DFT results

* TiSiC2 [P3m1]: DFT (PBEsol) second-order elastic constant C13 136.4 GPa, second-order elastic constant C33 187.7 GPa, second-order elastic constant C44 71.76 GPa, Poisson's ratio ν_H in the Hill approximation 0.311, longitudinal sound velocity v_l (polycrystalline) 8.848 km/s, polycrystalline transverse sound velocity 4.633 km/s
* Heusler HfRh2Al: hybrid DFT (HSE06) average DOS within approximately ±0.2 eV of the Fermi level 0.591 states/eV per atom, avg. Fermi velocity v_F 4.377 10⁵ m/s
* B8P3As4Sb [Pm]: PET-OMAD-S (machine-learned potential) cell volume per atom 13.3 Å³ per atom
* Ba2OsInO6 [Fm-3m]: DFT (r2SCAN) (remark: not the ground state; without LO-TO splitting) top zone-centre optical mode 794 cm^-1
* Cr-Pt-Ni compound CrPt2Ni2 [C2/m]: SevenNet-0 (machine-learned potential) (remark: not the ground state) E_form -0.18 eV/atom
* HfZrCN [R3m]: PBEsol+SOC average DOS within approximately ±0.2 eV of the Fermi level 0.248 states/eV per atom, avg. Fermi velocity v_F 8.333 10⁵ m/s
* Zr2Pt2GeC [R3m]: DFT (PBEsol) directionally averaged hole effective mass (harmonic mean) 0.272 m₀
* Zn3AsClI2 [Pm]: DFT (PBEsol) E_form -0.59 eV/atom
* hcp Ru [P63/mmc], -3% uniaxial strain along [11-20]: DFT (r2SCAN) cell volume per atom 13.3 Å³ per atom [experiment: unstrained Ru (P63/mmc): volume = 13.55 Å³/atom (diffraction)]
* Hf-Mg-Al compound HfMgAl2 [P4/mmm]: DFT (PBEsol) bulk modulus K 94 GPa
* selenium [R-3]: r2SCAN+D3(BJ) cell volume per atom 27.4 Å³ per atom [experiment: volume = 27.51 Å³/atom (diffraction)]
* HgGeCl6 [R-3]: r2SCAN+D3(BJ) E_form -0.83 eV/atom